DFT results

formula; space group; system; method; remark; result; observed
Br₂C₃ScZr₃; P2/c, monoclinic; -; r²SCAN; -; E_form -1.28 eV per atom; -
Al₄GdNd₃O₁₂; Pm, monoclinic; -; HSE06, on the structure from r²SCAN, of the electrons alone, at long wavelengths; -; "optical birefringence 0.037; index of refraction (n) 2.008"; -
LiNb₆O₁₂; P1̄, triclinic; -; r²SCAN; the magnetic order is undecided; "maximum local magnetic moment 0.09 Bohr magnetons; saturation magnetic polarisation Js 0.01 T; unsigned degree of spin polarisation at EF 8 %; energy by which FM order is favored over the best competing order 2 meV per magnetic atom"; -
BeCdGe2As4; Pc; (110) surface; r²SCAN; may be polar; surface formation energy 0.63 J m-2; -
CoNi₂OsPt₃Rh₂; I4mm, tetragonal; -; r²SCAN; -; E_form -0.07 eV per atom; -
AtCd₂₆NaSe₂₆; F4̄3m, cubic; -; HSE; -; average volume per atom 29.5 Å³/atom; -
Tl3W2O8; R-3m; -; r²SCAN; -; "maximum local magnetic moment 0.22 Bohr magnetons; saturation magnetic polarisation Js 0.00 T; energy by which FM order is favored over the best competing order -6 meV per magnetic atom"; -
CuV₂O₆ (copper metavanadate); Pbcn, orthorhombic; -; r²SCAN+U+rVV10; the magnetic order is undecided; "maximum local magnetic moment 0.73 Bohr magnetons; saturation magnetic polarisation Js 0.00 T; energy by which FM order is favored over the best competing order 0.0 meV per magnetic atom"; CuV2O6 (P-1): ordered moment = 0.72 μB (for Cu, assuming one of two possible magnetic structures, extrapolated to 0 K, by neutron diffraction, on a powder)